Q: What does LDA give for RbInS2 (I-42d)?
A: The calculated band gap is 1.83 eV.

Task: estimate the PBE result for TiHfO₄ (Pmmn) (external pressure of 20 GPa).
Answer: longest distance from Ti to its first shell of neighbours 1.950 Å and change in volume -9.340 %

Q: What does PET-OMat-S (machine-learned potential) give for SnGe (I2₁2₁2₁) (-2.4% isotropic strain within the (001) plane)?
A: The energy relative to the unstrained cell is 8.302 meV/atom and the mean in-plane stress, positive in tension is -1.890 GPa.

Task: estimate the PW91 result for MoW₂O₉ (Cmmm) (remark: doubtful: the gap is so narrow that the bands may be crossed or inverted).
Answer: calculated band gap 0.14 eV

Q: What does PBEsol give for an ultrathin sheet of BiSbSe₃ (-2% uniaxial strain along the shortest lattice vector)?
A: The electron affinity is 4.92 eV.

Q: What does LDA give for YGe₃ (Cmcm) (-3% isotropic strain within the (001) plane)?
A: The volume is 18.8 Å³/atom.

Task: estimate the B3LYP result for YInAlN3 (P3m1) (-3% biaxial strain in the (0001) plane, other dimensions held).
Answer: calculated smallest direct gap 3.289 eV

Task: estimate the revTPSS result for PtRh₃ (Imm2) (remark: doubtful: it includes the strain energy of another functional's geometry).
Answer: formation energy 0.06 eV/atom

Task: estimate the r2SCAN result for Sn₄CuAu₃ (P2/m) (uniaxially strained by +3% along [001]).
Answer: density of states within about 0.2 eV of the Fermi level 0.330 states/eV per atom, energy relative to the unstrained cell 2.180 meV/atom and uniaxial stress, positive in tension 1.181 GPa

Task: estimate the SevenNet-0 (machine-learned potential) result for InP.
Answer: volume 26.4 Å³/atom
In the lab, it shows a volume of 25.41 Å³/atom (diffraction).

Task: estimate the PBEsol result for CSi₂N₄ (P2₁/m).
Answer: mean distance from the C site to its 4 nearest neighbours 1.525 Å

Task: estimate the PBEsol result for MgCNi3 (Pm-3m).
Answer: density of states within about 0.2 eV of the Fermi level 0.880 states/eV per atom

Q: What does r²SCAN+D3(BJ)-ATM give for Sn₅Li₁₃ (P3̄m1) (external pressure of 9 GPa)?
A: The volume is 14.5 Å³/atom.
When Sn5Li13 (P-3m1) at ambient pressure is measured, the volume is 18.20 Å³/atom (diffraction).

Task: estimate the GFN1-xTB (tight binding) result for SnSi₃C₄ (P3m1) (+2% isotropic strain within the (0001) plane).
Answer: energy relative to the unstrained cell 13.79 meV/atom and mean in-plane stress, positive in tension 9.069 GPa

Task: estimate the HSEsol result for alpha-cristobalite SiO2 (P43212) (at 7.5 GPa).
Answer: calculated band gap 7.59 eV
As measured, SiO2 (amorphous, fused silica) at ambient pressure has a band gap of 8.9 eV.

Q: What does BLYP give for ZrAl₄C₄ (P3̄m1) (uniaxially strained by -3% along [11̄00])?
A: The calculated band gap is 0.00 eV.

Task: estimate the PBE0 result for tausonite (TiSrO₃) (+2.4% strain along [111], no Poisson relaxation).
Answer: calculated band gap 3.97 eV
Experimentally, unstrained TiSrO3 (cubic perovskite, Pm-3m) has a band gap of 3.18 eV.

Q: What does MS2 give for Au₂Sc₃CsTe₆ (C2/m) (uniaxially strained by +1.5% along [010]) (remark: doubtful: the gap is so narrow that the bands may be crossed or inverted)?
A: The calculated smallest direct gap is 0.619 eV.

Task: estimate the PET-OMat-S (machine-learned potential) result for MoW₂ (I4/mmm).
Answer: volume 16.0 Å³/atom

Task: estimate the PET-OMAD-S (machine-learned potential) result for In₂Ba (P4/nmm) (uniaxially strained by -3% along [110]) (remark: without LO-TO splitting).
Answer: highest zone-center phonon 131 cm-1

Q: What does PBE give for PbSiGe₂ (R3m) (-2% isotropic strain within the (112̄0) plane)?
A: The energy relative to the unstrained cell is 6.991 meV/atom and the mean in-plane stress, positive in tension is -2.037 GPa.

Q: What does SevenNet-0 (machine-learned potential) give for Ti₂AuYO₆ (Pmn2₁)?
A: The lowest optical phonon at the zone centre (negative if imaginary) is -125.8 cm⁻¹.

Q: What does PBEsol give for SiHfO4 (Cmmm) (remark: without LO-TO splitting)?
A: The highest zone-center phonon is 853 cm-1.
When SiHfO4 (I41/amd) is measured, the highest zone-centre phonon is 1022 cm⁻¹ (powder, Raman spectroscopy).

Q: What does r2SCAN give for GaAs (R3̄m)?
A: The density is 5.194 g/cm³, the mean distance to the nearest neighbour is 2.455 Å, the lattice constant a is 4.011 Å, the lattice constant c is 19.91 Å and the mean distance from the As site to its 4 nearest neighbours is 2.465 Å.
Measurements on GaAs (cubic, F-43m) find a density of 5.32 g/cm³ (298 K).

Task: estimate the PBEsol result for Sr₃Ga₃Si₂TaO₁₄ (P321).
Answer: formation energy -2.74 eV/atom

Q: What does PET-OMAD-S (machine-learned potential) give for NbAlPb₂O₆ (P4/mmm)?
A: The volume is 12.1 Å³/atom.

Q: What does HSE06@PBE give for Ga₂CS (P3m1)?
A: The calculated band gap is 1.89 eV.

Q: What does PET-OMat-S (machine-learned potential) give for GaIn₂As₃ (I4̄m2) (fixed In₂GaP₃ cell)?
A: The elastic constant C44 is 35.18 GPa, the Poisson's ratio (Hill average) is 0.370, the longitudinal speed of sound in a polycrystal is 4.543 km/s, the transverse speed of sound in a polycrystal is 2.060 km/s and the elastic Debye temperature is 238.1 K.

Task: estimate the revTPSS result for CaMnSO2 (P4/mmm) (at 4 GPa).
Answer: density of states within about 0.4 eV of the Fermi level 0.231 states/eV per atom and largest spin moment on one atom 2.376 μB

Q: What does PBE0@PBE give for MgSiO₃ (C2/m) (+3% isotropic strain within the (100) plane)?
A: The calculated band gap is 6.99 eV.
Experimentally, unstrained MgSiO3 (enstatite, Pbca) has a band gap of 8.8 eV (300 K, normal-incidence specular reflectance).

Q: What does PBE give for Ge₅HfN₈ (Pm) (remark: doubtful)?
A: The hole mass (harmonic mean over directions) is 1.660 m_e.

Task: estimate the LDA result for Ag₂Y (P6/mmm) (fixed YGa₂ cell).
Answer: calculated band gap 0.00 eV